[optB88-vdW] Se₆TiZr₂ (P3̄m1, no. 164) (remark: doubtful: the gap is so narrow that the bands may be crossed or inverted): calculated smallest direct gap = 0.221 eV
[PET-MAD-S 1.6 (machine-learned potential)] SnTe₂ (Fd3̄m, no. 227), +3% isotropic strain within the (001) plane: strain energy = 6.027 meV per atom, average in-plane stress (tensile positive) = 0.929 GPa
[DFT-LDA] Mg₂Si (Fm3̄m, no. 225): shear modulus (VRH average) = 49.00 GPa, E_VRH = 115.2 GPa, stiffness matrix element C11 = 124.3 GPa, stiffness matrix element C12 = 26.66 GPa, stiffness matrix element C44 = 49.13 GPa, Voigt-Reuss-Hill Poisson ratio ν_VRH = 0.176 [observed: shear modulus = 47.6 GPa (single crystal, isotropic average of measured single-crystal elastic constants), Young's modulus = 110 GPa (resonant ultrasound), C11 = 121 GPa, C12 = 22 GPa (300 K), C44 = 46.4 GPa (300 K), Poisson's ratio = 0.18]
[DFT (PBEsol)] AlGa₂N₃ (P3m1, no. 156), -0.8% isotropic strain within the (101̄0) plane: strain energy = 1.827 meV per atom, average in-plane stress (tensile positive) = -3.193 GPa